Computed values

Al2Si2O5F4 [P1] / r2SCAN meta-GGA / formation energy per atom: -3.38 eV/atom
RbFe2V2O8 [P-1] / r2SCAN+U / mass density: 3.81 g/cm^3 / energy above the lowest-energy combination of other phases: 27 meV/atom
LaLuN2 [R-3m] / r2SCAN meta-GGA / mass density: 8.97 g/cm^3 / energy of cohesion: 6.16 eV/atom
CaPdF6 [R-3m] / r2SCAN+rVV10 / mass density: 4.52 g/cm^3 / energy above the lowest-energy combination of other phases: 32 meV/atom / energy of cohesion: 4.02 eV/atom [measured: CaPdF6 (LiSbF6 type, R-3): density = 3.81 g/cm³ (X-ray)]
PbLa2CuO6 [P2_1/c] / r2SCAN meta-GGA / highest magnetic moment on any atom: 0.66 Bohr magnetons / μ_0M: 0.08 T / lowest energy among non-FM spin configurations, referenced to FM: 2 meV per magnetic atom
keatite SiO2 / r2SCAN meta-GGA / net magnetic moment μ: 0.00 Bohr magnetons per atom
LiCa3 [R-3m] / r2SCAN+rVV10 / formation energy per atom: 0.05 eV/atom
Pb3ZnSi5O14 [P321] / HSE06 hybrid DFT / net magnetic moment μ: 0.00 Bohr magnetons per atom
trigonal K2GeF6 / HSE06 hybrid DFT / mean atomic volume: 14.7 A^3/atom [measured: volume = 14.13 Å³/atom (diffraction)]
NaTl2O2F3 [R-3m] / r2SCAN+rVV10 / formation energy per atom: -1.72 eV/atom
CsTlBa2I6 [R3] / DFT (PBE) / mass density: 4.03 g/cm^3 / energy above the lowest-energy combination of other phases: 19 meV/atom / energy of cohesion: 2.97 eV/atom
Ta2V3Be [P6_3/mmc] / r2SCAN meta-GGA / net magnetic moment μ: 0.00 Bohr magnetons per atom